First-principles data

Task: estimate the DFT (PBEsol) result for Ni3Co [No. 194] ((0001) biaxial strain, ε∥ = +2.4%, ε⊥ = 0).
Answer: DOS within ~0.2 eV of EF 1.623 states/eV per atom, spin polarisation of the electronic states near the Fermi level -80.31 %, maximum local spin moment 1.775 μB, energy difference ΔE with respect to the unstrained lattice 18.80 meV atom⁻¹ and half-trace of the in-plane stress tensor (compression negative) 11.21 GPa
In the lab, unstrained Ni3Co (alloy, Fm-3m) shows an ordered moment of 1.9 μB (for Co, neutron diffuse scattering).

Q: What does DFT (PBEsol) give for Hf2Ir2Co2ZnIn [No. 115] (remark: doubtful: two programs disagree under PBEsol)?
A: The optical extinction coefficient at a wavelength of 193 nm is 2.211.

Task: estimate the LDA (VWN) result for GaAs5 [No. 9] (pressurized to 6 GPa).
Answer: DOS within ~0.4 eV of EF 0.321 states/eV per atom

Q: What does DFT (PBEsol) give for Au7Ni [No. 139]?
A: The DOS within ~0.2 eV of EF is 0.423 states/eV per atom, the Voigt–Reuss–Hill shear modulus is 29.65 GPa, the Young's modulus (Voigt–Reuss–Hill average) is 84.31 GPa, the elastic tensor component C11 is 202.7 GPa, the elastic tensor component C12 is 166.4 GPa and the elastic tensor component C13 is 169.0 GPa.

Task: estimate the DFT (PBEsol) result for wurtzite ZnO ((10-10) biaxial strain, ε = +2.4%).
Answer: harmonic average of the effective mass of holes over crystal directions 0.386 m_0, energy difference ΔE with respect to the unstrained lattice 6.900 meV atom⁻¹ and half-trace of the in-plane stress tensor (compression negative) 4.513 GPa
Measurements on unstrained ZnO (wurtzite, P63mc) find a hole mass of 0.59 m_e (single value).

Q: What does DFT (r2SCAN) give for SrTi2O4 [No. 63]?
A: The DOS within ~0.4 eV of EF is 0.416 states/eV per atom.

Q: What does DFT (r2SCAN) give for Mg2NiAl [No. 194] (uniaxial [1-100] strain of +0.75%)?
A: The strain averaged over the two transverse directions is -0.248 %.

Q: What does DFT (PBEsol) give for Au2WSe [R-3m]?
A: The crystal density is 13.99 g/cm^3, the mean NN distance is 2.658 Å, the cell length a is 3.775 Å and the mean bond length between the W site and its 6 nearest neighbours is 2.624 Å.

Task: estimate the DFT (r2SCAN) result for BaMoSe3 [P63/mmc] (remark: doubtful).
Answer: DOS within ~0.2 eV of EF 0.390 states/eV per atom

Q: What does DFT (LDA) give for HfSi3C4 [No. 215] (ordered, space group Imm2, 50% unlike pairs)?
A: The bulk modulus B0 is 205 GPa.

Q: What does MS1 give for LiBGeS4 [No. 5] (remark: doubtful)?
A: The harmonic average of the effective mass of holes over crystal directions is 0.833 m_0.

Q: What does DFT (r2SCAN) give for thortveitite-type Mn2As2O7 (spin polarization neglected)?
A: The crystal density is 4.441 g/cm^3 and the mean NN distance is 1.779 Å.

Task: estimate the DFT (PBEsol) result for C6H28N6S6Sn2 [No. 2].
Answer: static dielectric constant ε0 6.0

Q: What does DFT (LDA) give for MnGaAl3 [Imma] (spins ferromagnetic)?
A: The DOS within ~0.2 eV of EF is 0.519 states/eV per atom, the spin polarisation of the electronic states near the Fermi level is -2.40 % and the maximum local spin moment is 0.261 μB.

Q: What does DFT (r2SCAN) give for In2Al5P3As4 [No. 160] (pressurized to 3 GPa)?
A: The V/N is 22.5 A^3/atom.

Q: What does DFT (PBEsol) give for BaCuTiH6 [No. 216] (uniaxial [111] strain of -0.5%)?
A: The DOS within ~0.2 eV of EF is 0.755 states/eV per atom, the spin polarisation of the electronic states near the Fermi level is 90.92 %, the maximum local spin moment is 0.815 μB, the energy difference ΔE with respect to the unstrained lattice is -0.965 meV atom⁻¹ and the σ (uniaxial, tension positive) is 0.338 GPa.